First-principles data

| Formula | Symmetry | Case | lab value | Method | Remark | Result |
|---|---|---|---|---|---|---|
| Cu2CdHfSe4 | I-42m | -0.5% uniaxial strain along [001] | - | MACE-MPA-0 (machine-learned potential) | - | V/N 25 Å^3/atom |
| CoPdPt6Ge4 | Pm | - | - | rev-vdW-DF2 | - | calculated band gap 0.0 eV |
| Rh2CrS4 | Fd-3m | - | - | AM05+SOC | - | density of electronic states g(E) within roughly 0.4 eV on either side of the Fermi level 0.637 states/eV per atom; largest atomic spin magnetic moment 3.182 Bohr magnetons; magnitude of the largest atomic orbital magnetic moment 0.015 Bohr magnetons |
| AlCr2YO6 | R3 | R3 site ordering, fraction of unlike pairs = 12% | - | HSE06 | not the ground state | V/N 10 Å^3/atom |
| NbTaLa2O8 | C2 | - | - | PBEsol | - | shortest O–neighbor distance in the first coordination shell 1.853 Å; maximum distance from O to its first-shell neighbors 1.935 Å |
| ordered MnSi0.5Ge0.5 | P2_1 | - | - | HSE06 | doubtful | formation energy per atom 0.1 eV/atom |
| MoSe2 | P-6m2 | - | MoSe2 (1H monolayer, P63/mmc): electron mass = 0.8 m_e (monolayer, temperature dependence of Shubnikov-de Haas oscillation amplitude) | mTASK | doubtful | average electron effective mass 0.78 m0 |
| SmKS2 | R-3m | - | - | MACE-MPA-0 (machine-learned potential) | - | compression modulus 37 GPa |
| NiPdCo | Imm2 | (001) biaxial strain, ε = -1.6% | - | EAM (force field) | - | V/N 12 Å^3/atom |
| ordered Ta0.8Nb0.2W | P4/mmm | - | - | mBEEF | - | V/N 16 Å^3/atom |
| AlAgPdHf | P-42m | - | - | PBEsol | - | formation energy per atom -0.5 eV/atom |
| Ag3Zn | Pm-3m | - | - | MACE-MPA-0 (machine-learned potential) | - | compression modulus 79 GPa |